- hexagonal VRbCl<sub>3</sub> (P6<sub>3</sub>/mmc, #194), (0001) plane strained biaxially by +2.25%, remaining dimensions unchanged: DFT-PBEsol largest on-site spin moment 2.494 Bohr magnetons; vs measured: unstrained VRbCl3 (P63/mmc): ordered moment 2.31 μB (for V, extrapolated to 0 K, by neutron scattering)
- tetragonal NiK<sub>2</sub>O<sub>2</sub> (I4/mmm, #139), (001) biaxial strain, ε = -1%: PBE+U largest on-site spin moment 1.593 Bohr magnetons
- CrSBr (Pmmn): rev-vdW-DF2 largest on-site spin moment 2.888 Bohr magnetons; vs measured: ordered moment 3.09 μB (orthorhombic FeOCl-type, for Cr, 1.8 K, neutron powder diffraction)
- rhombohedral Cr<sub>2</sub>LaBO<sub>6</sub> (R32, #155), shear strain of +1.5% between the [1-100] and [0001] directions: DFT-PBE largest on-site spin moment 2.546 Bohr magnetons, strain energy 0.236 meV atom⁻¹, tangential stress 0.477 GPa
- monoclinic MnCd<sub>2</sub>MgS<sub>4</sub> (Pm, #6), shear strain of +5.4% between the [100] and [001] directions: DFT-PBE largest on-site spin moment 4.193 Bohr magnetons
- monoclinic FeCaSi<sub>2</sub>O<sub>6</sub> (C2/c, #15): PBEsol+U largest on-site spin moment 3.680 Bohr magnetons
- orthorhombic Cr<sub>2</sub>Ba<sub>4</sub>O<sub>7</sub> (Cmce, #64): PBE+U largest on-site spin moment 2.890 Bohr magnetons
- LaBiFe2O6 (R3): DFT-PBE largest on-site spin moment 3.696 Bohr magnetons